Calculated properties

## B$_6$Nb$_2$Zn (space group P6/mmm)
r²SCAN results
formation energy from the elements: -0.4 eV per atom

## Al$_2$Ir$_3$Mo (space group P4/mmm)
r²SCAN results
lattice parameter a: 2.883 angstrom
cell length c: 9.998 angstrom
calculated density: 14.52 g/cm3
mean distance to the closest neighbouring atom: 2.602 angstrom
avg. distance from Ir to its 13 NNs: 2.750 angstrom

## La$_3$P$_2$Te (space group Immm)
MACE-MPA-0 (machine-learned potential) results
formation energy from the elements: -1.6 eV per atom

## Ga$_3$In$_4$N$_7$ (space group R3m)
r²SCAN results
lowest optical phonon frequency at Γ (imaginary shown as negative): 42.96 cm-1
isotropic average of the lattice thermal conductivity tensor at room temperature: 49.18 W/m-K
κ$_L$ perpendicular to c at room temperature: 56.42 W/m-K
lattice thermal conductivity in the c direction at room temperature: 34.70 W/m-K
κ$_l$,avg (300 K, no isotope scattering): 50.79 W/m-K

## MnP-type nickel monosilicide (space group Pnma), under uniaxial strain of +2% in the [100] direction, other dimensions fixed
PBEsol results
remark: without LO-TO splitting
maximum zone-center phonon frequency (no LO-TO splitting): 402 cm-1
measured: NiSi (Pnma): highest zone-centre phonon 398 cm⁻¹ (film, Raman scattering at room temperature)

## Ba4Pb3O10 (space group I4/mmm)
r²SCAN results
remark: doubtful: the gap is so narrow that the bands may be crossed or inverted
computed lowest direct bandgap: 0.582 eV

## In$_5$Pd$_2$Sr (space group C2/m), in the SrCu$_2$In$_5$ lattice
r²SCAN results
density of states N(E) averaged over approximately E$_F$ ± 0.2 eV: 0.294 states/eV per atom

## L12 LaPb$_3$ (space group Pm$\bar{3}$m)
PET-OMAD-S (machine-learned potential) results
cell volume per atom: 30 A^3/atom
measured: volume 29.52 Å³/atom (diffraction)

## 1T-platinum disulfide, shear strain of +1.12% between the [1$\bar{1}$00] and [0001] directions
MACE-MPA-0+D3(BJ) (machine-learned potential) results
lowest optical phonon frequency at Γ (imaginary shown as negative): 276.1 cm-1

## Ag$_7$Pd (space group Fm$\bar{3}$m)
PBEsol results
bulk modulus B$_0$: 129 GPa

## LiAlI$_4$ (lithium tetraiodoaluminate) (space group I$\bar{4}$), (100) plane strained biaxially by -1.5%, remaining dimensions unchanged
WC results
strain energy: 0.929 meV per atom
mean in-plane normal stress in the tension-positive convention: -0.230 GPa

## CdGeLi$_2$Se$_2$Te$_2$ (space group Fmm2), (010) plane strained biaxially by +2%, remaining dimensions unchanged
PET-OMat-S+D3(BJ) (machine-learned potential) results
lowest optical phonon frequency at Γ (imaginary shown as negative): 39.19 cm-1

## As$_2$Be$_3$PRbZn (space group Pmm2)
PBEsol results
lowest optical phonon frequency at Γ (imaginary shown as negative): -135.7 cm-1

## Bi$_2$O$_7$Te$_2$ (space group C2/m), [100] axis strained uniaxially by -2%
r²SCAN results
lattice parameter a: 7.999 angstrom
b: 7.864 angstrom
cell length c: 5.966 angstrom
calculated density: 7.019 g/cm3
mean distance to the closest neighbouring atom: 2.016 angstrom
distance from tellurium to the closest atom in its first coordination shell: 1.898 angstrom

## Mg$_2$Pd$_2$Sc (space group C2/m)
r²SCAN results
lowest optical phonon frequency at Γ (imaginary shown as negative): 83.94 cm-1

## Co$_4$NbRh (space group F$\bar{4}$3m)
PET-OMat-S (machine-learned potential) results
lowest optical phonon frequency at Γ (imaginary shown as negative): 104.4 cm-1

## O$_6$RuSrTe (space group P312), under uniaxial strain of -2.4% in the [0001] direction, other dimensions fixed
HSE06 results
mean distance to the closest neighbouring atom: 1.998 angstrom
distance from ruthenium to the closest atom in its first coordination shell: 1.982 angstrom
longest Ru bond length in the first coordination shell: 1.982 angstrom

## CuGdO$_2$ (space group P6$_3$/mmc), under biaxial strain of -2% in the (0001) plane
PBEsol results
lowest optical phonon frequency at Γ (imaginary shown as negative): 28.61 cm-1

## BaMnO$_6$SrTe (space group F$\bar{4}$3m)
r²SCAN results
remark: not the ground state
formation energy from the elements: -2.3 eV per atom

## AgK$_2$Sb (space group Cmcm), [100] axis strained uniaxially by -1.5%
r2SCAN+SOC results
cell volume per atom: 34 A^3/atom
measured: unstrained AgK2Sb (C2221): volume 33.97 Å³/atom (diffraction)

## ordered Ag$_2$LiIn$_{0.5}$Ga$_{0.5}$ (space group P4/mmm)
r²SCAN results
calculated density: 7.825 g/cm3
mean distance to the closest neighbouring atom: 2.756 angstrom
lattice parameter a: 4.460 angstrom
cell length c: 6.719 angstrom
mean distance d$_{avg}$ of the 12 nearest atoms from the Li site: 2.914 angstrom

## Cl$_6$InNa$_2$Sc (space group R3)
PBEsol results
θ$_D$^el: 182.8 K

## Ga3AlAs2Bi2 (space group Pmm2)
r²SCAN results
remark: without LO-TO splitting
maximum zone-center phonon frequency (no LO-TO splitting): 332 cm-1

## HfMgO$_6$Sc$_2$ (space group R$\bar{3}$)
PET-OMAD-S (machine-learned potential) results
bulk modulus B$_0$: 123 GPa

## CoMnNi$_5$Pt (space group P4/mmm)
HSE06 results
density of states N(E) averaged over approximately E$_F$ ± 0.2 eV: 0.446 states/eV per atom
spin polarization around the Fermi energy: -65.69 %
highest spin moment of any atom: 4.000 μ_B

## AlC$_2$Hf (space group P4/mmm)
MS0 results
density of states N(E) averaged over approximately E$_F$ ± 0.2 eV: 0.567 states/eV per atom
mean carrier speed at the Fermi energy: 4.658 10⁵ m/s

## Tl2BaPtO4 (space group I-4m2)
r2SCAN+D3(BJ)-ATM results
formation energy from the elements: -1.2 eV per atom

## BaSb2O6 (space group P4/mmm)
HSE06 results
lowest optical phonon frequency at Γ (imaginary shown as negative): 124.3 cm-1

## PtTe$_2$ (platinum ditelluride) (space group Pa$\bar{3}$)
r²SCAN results
bulk modulus B$_0$: 100 GPa

## RbNaBe2P2 (space group P4mm)
DD-RSH-CAM results
computed lowest direct bandgap: 1.677 eV

## BaMg$_3$Rh$_2$ (space group P6/mmm)
r²SCAN results
cell volume per atom: 22 A^3/atom

## AlAs$_2$B (space group R3m)
PBEsol on HSE06 bands + SOC results
remark: doubtful
p-type carrier mobility at room temperature (orientational average): 705.8 cm2/V·s
basal-plane hole mobility at room temperature: 949.3 cm2/V·s
hole drift mobility μ$_p$ (∥ c, T = 300 K): 218.9 cm2/V·s
hole mobility parallel to the applied stress at room temperature: 949.3 cm2/V·s
300 K mobility of holes averaged over directions perpendicular to the stress: 584.1 cm2/V·s